Simulation summary

Within PBE, the (001) surface plane of rutile-type WO₂ (thickness t = 5.3 Å) is found to have a DOS within ~0.2 eV of EF of 0.172 states/eV per atom.

Within MS2, a 2D slab of Bi₂BrI₂Cl₃ (remark: doubtful: it includes the strain energy of another functional's geometry) is found to have a mixing energy relative to isostructural Bi₂BrI₅ and Bi₂BrCl₅ sheets of 6.612 meV atom⁻¹.

The neutral V(Te) defect in hexagonal MoTe₂ (tellurium-rich, 24 atoms/cell) was studied in r²SCAN+rVV10, where its E_f equals 3.05 eV.

HfTiGe2Si2 (space group F222) was studied in PET-OMat-S (machine-learned potential), where its E_form equals -0.43 eV per atom.

Within PBE+D3(BJ), a 2D slab of Sn₂Ge₂S₄Te₃Se (remark: doubtful) is found to have an electron work function of 5.10 eV.

The (100) surface plane of NaMnSb (space group P4/nmm, no. 129) (thickness t = 6.5 Å) was studied in MACE-MPA-0 (machine-learned potential) (remark: not the ground state), where its surface energy γ equals 0.51 J/m2.

Within LAK, a 2D slab of 1T-SnSe₂ (layer count 1) is found to have a calculated minimum vertical band gap of 1.671 eV. In experiments on bulk SnSe2 (CdI2 type, P-3m1), the smallest direct gap is 1.62 eV (single crystal, 300 K, forbidden direct transitions, optical absorption edge).

The (100) surface plane of BaFe₂PAs (space group I4mm, no. 107) (thickness t = 7.8 Å) was studied in PBE (remark: doubtful), where its DOS within ~0.2 eV of EF equals 1.451 states/eV per atom.

WMo3Se8 (space group Pmm2) was studied in SCAN (remark: doubtful: it includes the strain energy of another functional's geometry), where its E_form equals -0.63 eV per atom.

The (010) surface plane of InGaAl₂Sb₄ (space group Cm, no. 8) (thickness t = 11.0 Å) was studied in MACE-MPA-0 (machine-learned potential), where its surface energy γ equals 0.47 J/m2.

The (110) surface plane of NiAgCu₂ (space group P4mm, no. 99) (thickness t = 5.7 Å) was studied in r2SCAN, where its surface energy γ equals 1.59 J/m2.

Within PBE+D3(BJ), Se (space group P3121) is found to have a unit-cell parameter a of 4.072 angstrom, a cell length c of 5.126 angstrom, a mass per unit volume of 5.343 g/cc, a mean nearest-neighbour (NN) spacing of 2.440 angstrom and an average nearest-neighbor distance around Se (CN = 2) of 2.440 angstrom. Experiment gives it a = 4.36 Å (γ, hexagonal) and a density of 4.79 g/cm³ (α, blue, hexagonal, 293 K).

The (001) surface plane of rock-salt ZnO (thickness t = 8.5 Å) was studied in PBEsol+D3(BJ), where its ionization potential (IP) equals 4.87 eV. In experiments on ZnO (P63mc), the ionisation energy is 7.82 eV (photothreshold).

Within PBEsol, the Co(Fe) defect in NaFeAs (space group P4/nmm, no. 129) (on 1 of 8 sublattice sites) is found to have a ΔE_sub of -0.36 eV.

The (101̄0) surface plane of HfN (space group P6₃/mmc, no. 194) (thickness t = 10.9 Å) was studied in PBE, where its surface energy γ equals 2.05 J/m2.

The neutral V(B) defect in Cr23C6-type Ni₂₃B₆ (simulation box of 29 atoms) was studied in r2SCAN (remark: doubtful), where its DOS within ~0.4 eV of EF equals 0.930 states/eV per atom, its spin polarization near EF equals -48.43 % and its net magnetic moment of the simulation cell (spin only) equals 8.154 μB.

Within PBE, the (112̄0) surface plane of Ga₂AlSb₃ (space group P3m1, no. 156) (thickness t = 4.4 Å) is found to have a calculated Eg of 1.08 eV.

The (110) surface plane of SiO₂ (space group C222₁, no. 20) (thickness t = 8.8 Å) was studied in r2SCAN, where its conduction band minimum below the vacuum level equals 3.96 eV. As measured, SiO2 (amorphous) has an electron affinity of 0.9 eV (298 K).

The neutral V(Ge) defect in ordered RuGe₀.₂₅Si₀.₇₅ (space group R3, no. 146) (pure-element reservoirs, 32-atom supercell) was studied in PBEsol, where its E_f equals 2.56 eV.

Within PBEsol, the (100) surface plane of ordered Sc₀.₆In₀.₄N (space group C2/m, no. 12) (thickness t = 9.3 Å) is found to have an ionization potential (IP) of 3.71 eV.

Within PBEsol, the neutral V(N) defect in GaN (nitrogen-rich, 36 atoms/cell) is found to have an E_f of 3.99 eV.

Within HSE03, CdSnGe₂O₇ (space group C2, no. 5) is found to have a calculated Eg of 3.07 eV.

Within rev-vdW-DF2, a 2D slab of CuSnO₂ (space group P4mm, no. 99) (layer count 3) is found to have a DOS within ~0.2 eV of EF of 0.293 states/eV per atom.

The (001) surface plane of rock-salt CsCl (space group Fm3̄m, no. 225) (thickness t = 6.9 Å) was studied in PBEsol, where its ionization potential (IP) equals 5.79 eV. As measured, CsCl (Pm-3m) has an ionisation energy of 7.71 eV (photoelectric threshold).

Within PBEsol, the (100) surface of orthorhombic NiGe (space group Pnma) (8.0 Å film) is found to have a mean nearest-neighbour (NN) spacing of 2.347 angstrom, an extent of the slab's atomic coordinates along the surface normal of 7.187 angstrom and a shortest interatomic distance d_min of 2.309 angstrom.

Within PBE, ZrGeO₄ (space group I4₁/a, no. 88) is found to have an average volume per atom of 10.7 Å³ per atom. Experimentally, ZrGeO4 (I41/a) has a volume of 10.41 Å³/atom (diffraction).

The neutral V(O) defect (site 3 of 5) in TaNbO₅ (space group Pm, no. 6) (simulation box of 28 atoms) was studied in PBE, where its average outward displacement of the defect's nearest neighbors equals 0.013 angstrom and its largest displacement magnitude among host-lattice atoms equals 0.211 angstrom.

Within r2SCAN, the N(O) defect in alpha-PbO2-type TiO₂ (on 1 of 16 sublattice sites) is found to have a net magnetic moment of the simulation cell (spin only) of 1 μB and a maximum spin magnetic moment on a single atom of 0.612 μB.

Within rigid-ion Morse (force field), ZnSnO₃ (space group C2/m, no. 12) is found to have an average volume per atom of 12.1 Å³ per atom.

The (110) surface of Ti2CuAl (space group Pmmm) (4.6 Å film) was studied in WC (remark: doubtful: it includes the strain energy of another functional's geometry), where its surface energy γ equals 1.88 J/m2.

Within rSCAN, the (112̄0) surface plane of Ge₂SiC (space group R3m, no. 160) (thickness t = 3.5 Å) is found to have a calculated minimum vertical band gap of 1.091 eV.

MgCdZnTe₃ (space group P6₃mc, no. 186) was studied in MACE-MPA-0+D3(BJ) (machine-learned potential), where its average volume per atom equals 32.4 Å³ per atom.